Calculated properties

ZnTa2Zr [#99]; DFT (r2SCAN); enthalpy of formation -0.14 eV atom⁻¹
ordered Mg0.4Cd0.6S [#5]; r2SCAN+rVV10; enthalpy of formation -1.13 eV atom⁻¹
Zn2S3 [#24]; r2SCAN+rVV10; enthalpy of formation -0.53 eV atom⁻¹
Nb2GaAgS5 [#11]; r2SCAN+rVV10; enthalpy of formation -0.75 eV atom⁻¹
NiBe5O4 [#115]; DFT (r2SCAN); enthalpy of formation -2.23 eV atom⁻¹
PtMn2SrTe6 [#12]; DFT (r2SCAN); enthalpy of formation -0.57 eV atom⁻¹
Sc2Mg2Te5 [#8]; DFT (r2SCAN); enthalpy of formation -1.24 eV atom⁻¹
NbGe5 [#2]; DFT (r2SCAN); enthalpy of formation -0.05 eV atom⁻¹
Zr3O4NF [#38]; DFT (r2SCAN); enthalpy of formation -3.24 eV atom⁻¹
RePbO3 [#74]; DFT (r2SCAN); enthalpy of formation -1.38 eV atom⁻¹
Zn4CO [Pm]; DFT (r2SCAN); enthalpy of formation -0.44 eV atom⁻¹
PtCu2O4 [#12]; r2SCAN+U; enthalpy of formation -0.67 eV atom⁻¹
V6Sr5O18 [#47]; DFT (r2SCAN); enthalpy of formation -2.94 eV atom⁻¹
Re2LaKO6 [#31]; hybrid DFT (HSE06); enthalpy of formation -2.03 eV atom⁻¹
Ti2ON2 [#12]; r2SCANh; enthalpy of formation -2.15 eV atom⁻¹
V3As2Se3 [#11]; HSE06+D3; enthalpy of formation -0.88 eV atom⁻¹
Rb2GeF6 [P63mc]; DFT (r2SCAN); enthalpy of formation -3.00 eV atom⁻¹
GaMn3Ti2 [#194]; DFT (PBEsol); enthalpy of formation -0.33 eV atom⁻¹
BiSbS [#8]; r2SCAN+rVV10; enthalpy of formation -0.23 eV atom⁻¹
Ti2ZnGeS6 [#6]; r2SCAN+rVV10; enthalpy of formation -1.11 eV atom⁻¹
Ga3Th4La3 [#186]; DFT (r2SCAN); enthalpy of formation -0.32 eV atom⁻¹
FeIr8 [I4/mmm]; DFT (r2SCAN); enthalpy of formation -0.03 eV atom⁻¹
Bi2NbSb [#2]; r2SCAN+rVV10; enthalpy of formation -0.10 eV atom⁻¹
ZrBaO3 [#140]; DFT (r2SCAN); enthalpy of formation -3.60 eV atom⁻¹; vs lab value: ZrBaO3 (cubic perovskite, Pm-3m): formation enthalpy = -1780 kJ/mol (powder, 298.15 K, emf third-law analysis combined with binary oxide data)